Computed values

At the r2SCAN level, a film with its surfaces parallel to the (001) planes of NiCuTe (approximately 12 Å thick, indexed in the ordered unit cell, with Ag on the outermost Cu sites) shows an electronic density of states near the Fermi level (within about 0.2 eV) of 0.656 states/eV per atom. At the r2SCAN+D3(BJ) level, titanium(IV) sulfide (TiS₂) [P6₃mc] shows a cell volume per atom of 19.4 Å^3/atom. Experiment gives TiS2 (C2/m) a volume of 39.12 Å³/atom (diffraction). According to rev-vdW-DF2, the Pd₇Cu₄Ga(101̄0) surface [P3̄m1] (film thickness 11.0 Å) has a theoretical bandgap energy of 0.00 eV. At the PBEsol level, neutral antisite La on the Pd sublattice (LaPd) in LaScPd₂ [P4/mmm] (32-atom cell, chemical potentials of the pure elements) shows a formation energy of 2.21 eV. According to r2SCAN, the GaAl₂C(101̄0) surface [P6₃/mmc] (film thickness 10.6 Å) has an electronic density of states near the Fermi level (within about 0.2 eV) of 0.162 states/eV per atom. At the rVV10 level, neutral Li in an interstitial position (Liᵢ) in Hf₂ZrSnSe₈ [P2/m] (24 atoms/cell) shows an electronic density of states near the Fermi level (within about 0.4 eV) of 0.191 states/eV per atom. According to TM, C on the N site (CN) in Ba₂IrAgN [P4/mmm] (1 of 6 replaced) has a substitutional energy of 1.48 eV. According to r2SCAN, the Sr₃Au₂Sn(101) surface [P4/mmm] (film thickness 3.6 Å) has an electron work function of 2.81 eV. At the PET-OMat-S (machine-learned potential) level, a neutral Cd monovacancy (VCd) (site 3 of 3) in MgCd₃S₃Se [P3m1] (32-atom cell, chemical potentials of the pure elements) shows a formation energy of 3.12 eV. According to HSE06, a neutral Ni monovacancy (VNi) in NiAgAl₃ [R3m] (35 atoms/cell) has an electronic density of states near the Fermi level (within about 0.4 eV) of 0.357 states/eV per atom. At the HISS level, the ZrNbNO₃(100) surface [P2₁] (film thickness 5.0 Å) shows a theoretical bandgap energy of 4.19 eV. At the DSH level, neutral antisite Te on the S sublattice (TeS) (site 2 of 4) in Pb₆S₄SeTe [Cm] (36 atoms/cell) shows a theoretical largest eigenvalue gap in the neighborhood of the Fermi level of 1.269 eV and a theoretical highest occupied to lowest unoccupied eigenvalue gap of 1.269 eV. According to MACE-MPA-0 (machine-learned potential), Ti₄Nb₄Mo₄Co₃Cu [P4̄3m] has a cell volume per atom of 15.2 Å^3/atom. According to HSE06, Nb on the Ca site (NbCa) in CaGe₂O₅ [P1̄] (with 16.7% niobium) (remark: doubtful: the moment doesn't fit the electron count, so bands are partly filled on this k-mesh) has a theoretical largest eigenvalue gap in the neighborhood of the Fermi level of 2.403 eV, a theoretical highest occupied to lowest unoccupied eigenvalue gap of 0.000 eV, a net spin magnetization integrated over the cell of 2.25 Bohr magnetons and a largest atomic spin magnetic moment of 1.183 Bohr magnetons. At the r2SCAN+SOC level, Ti substituting for In in delafossite AgInO2 [R-3m] (1 in 7) shows a substitutional energy of -3.33 eV. At the r2SCAN level, Ge on the Tl site (GeTl) in Li₃Tl [Fm3̄m] (1 of 8 replaced) shows a substitutional energy of -0.34 eV. According to rVV10, CaSn₂S₅ [Pmmn] has an enthalpy of formation of -0.87 eV/atom. At the r2SCAN level, the In₄AlN₂As₃(112̄0) surface [R3m] (film thickness 3.9 Å) shows an average nearest-neighbor distance of 2.186 Å, a slab thickness between the outermost nuclei of 3.099 Å and a closest atom–atom distance of 1.777 Å. At the PBEsol level, the (110) surface of NbW2Si6 [I4/mmm] (4.5 Å film) shows an electronic density of states near the Fermi level (within about 0.2 eV) of 0.756 states/eV per atom. At the r2SCAN level, a neutral Ti monovacancy (VTi) (site 4 of 5) in Ti₅NbC₃N₃ [P3m1] (48 atoms/cell) shows an average outward displacement of the defect's nearest neighbors of 0.072 Å and a largest displacement magnitude among host-lattice atoms of 0.095 Å. According to LDA, the CdC₄N₂H₄Cl₂(100) surface [C2/m] (film thickness 17.3 Å) has an E_vac − E_CBM of 4.37 eV. At the PBEsol level, EuHg₃ [P6₃/mmc] (remark: not the ground state) shows a cell volume per atom of 24.4 Å^3/atom. According to r2SCAN, neutral antisite Al on the Ni sublattice (AlNi) in Hf₄NiAl [I422] (24 atoms/cell) has a largest displacement magnitude among host-lattice atoms of 0.069 Å. According to LDA, the Sr₂Cu₂CoO₂S₂(100) surface [I4/mmm] (film thickness 7.6 Å) has a theoretical bandgap energy of 0.00 eV. At the LDA level, In4AlP3SbAs [Cm] (remark: doubtful: it includes the strain energy of another functional's geometry) shows an enthalpy of formation of -0.21 eV/atom. At the LDA level, a sheet of ZrTiI4 [Cm] (1 layer) shows an IP of 4.08 eV. At the HSE06 level, Li on the Au site (LiAu) in Sr₂AuZn₅ [P2₁/m] (1 of 4 replaced) shows an electronic density of states near the Fermi level (within about 0.4 eV) of 0.448 states/eV per atom. According to PET-OMat-S (machine-learned potential), AgSn4Sb5 [I4/mmm] has a cell volume per atom of 28.5 Å^3/atom. At the PBEsol level, Sr₂Ca₂Zn₃ [R3̄m] shows an electronic density of states near the Fermi level (within about 0.4 eV) of 0.802 states/eV per atom. According to r2SCAN, the Y₄SeS₂(101̄1) surface [R3̄m] (film thickness 6.6 Å) has an average nearest-neighbor distance of 2.693 Å, a slab thickness between the outermost nuclei of 6.400 Å and a closest atom–atom distance of 2.623 Å. At the r2SCAN level, BaCuAgO₂ [C2/c] shows a mean nearest-neighbour (NN) distance of silver for a coordination number of 2 of 2.097 Å and a mean nearest-neighbour (NN) distance of copper for a coordination number of 2 of 1.822 Å. According to HSE06, the (100) surface of KHBr2 [I4/mcm] (3.6 Å film) has an IP of 7.57 eV.